Simulation summary

Ba2CdB6O12 (No. 148), +4.5% [1-100]/[0001] shear strain
functional: PBEsol
calculated VBM–CBM gap: 4.18 eV
experimental value: unstrained Ba2CdB6O12 (R-3): band gap 4.59 eV (powder, UV-vis-NIR diffuse reflectance)

KLi2CrO3 (No. 62)
functional: PBE+U
unit-cell edge length a: 6.581 Å
lattice constant b: 6.191 Å
length of lattice vector c: 8.731 Å

chromium sesquioxide (No. 167), under biaxial strain of -3% in the (0001) plane, other dimensions fixed
functional: PBEsol
average nearest-neighbor distance ⟨dNN⟩: 1.900 Å
smallest first-neighbour distance of chromium: 1.900 Å
distance from Cr to its farthest first-shell neighbor: 1.972 Å

MgPbS2 (No. 59), -1% [100] uniaxial strain
functional: PBEsol
total energy per atom referenced to zero strain: 0.632 meV atom⁻¹
axial stress under uniaxial loading (tensile positive): -0.903 GPa